Cd$_{2}$Pb$_{4}$Se$_{5}$Te [P$\bar{3}$m1, no. 164], (0001)-plane biaxial strain: -0.75%; r2SCAN+SOC; calculated band-gap energy: 0.16 eV
Mg$_{5}$SrP$_{4}$ [P$\bar{3}$m1, no. 164]; HSE06; calculated band-gap energy: 1.89 eV
Zn$_{2}$BeSe$_{3}$ [Imm2, no. 44]; DSH; calculated band-gap energy: 3.64 eV
Ca$_{2}$C [Fm$\bar{3}$m, no. 225]; revM06; calculated band-gap energy: 2.15 eV
TaLaO$_{4}$ [I4$_{1}$/a, no. 88], (001)-plane biaxial strain: +1.2%; HSE06; calculated band-gap energy: 6.35 eV
ordered In$_{0.375}$Ga$_{0.625}$As [R3m, no. 160], keeping the In$_{3}$Ga$_{5}$P$_{8}$ lattice; rev-vdW-DF2; calculated band-gap energy: 0.23 eV
CaAgZnSi2 [I-4m2], +3% biaxial strain in the (001) plane; PBEsol+SOC; calculated band-gap energy: 0.00 eV
BeGePAs [I2$_{1}$2$_{1}$2$_{1}$, no. 24]; HSE06; calculated band-gap energy: 1.42 eV
ordered Cd$_{0.75}$Hg$_{0.25}$S [P$\bar{4}$3m, no. 215]; HSE06; calculated band-gap energy: 1.63 eV
Pt$_{2}$Rb$_{3}$KH$_{4}$ [P$\bar{4}$m2, no. 115], under uniaxial strain of -2.4% in the [100] direction, other dimensions fixed; ωB97X; calculated band-gap energy: 6.84 eV
chalcopyrite CuBS$_{2}$; HISS; calculated band-gap energy: 3.23 eV; vs experiment: optical gap 3.61 eV (at an unstated temperature, by diffuse reflectance, on a powder)
Al$_{2}$MgZn$_{2}$ [I4/mmm, no. 139]; MS-B86bl; calculated band-gap energy: 0.00 eV